Formula  Symmetry  Case  Theory  Result  experiment
YTaO4  No. 119  constrained to the ScTaO4 lattice  GGA-PBEsol  lowest optical phonon at the zone centre (negative if imaginary) -56.61 cm⁻¹; mean electronic relative permittivity 4.566; long-wavelength refractive index (mean over directions) 2.137; birefringence (extraordinary less ordinary index) -0.117  -
MnTe  No. 194  (0001) in-plane biaxial strain of +1.2%  GGA-PBEsol  volume 21.5 Å³ per atom  unstrained MnTe (Fm-3m): volume = 26.73 Å³/atom (diffraction)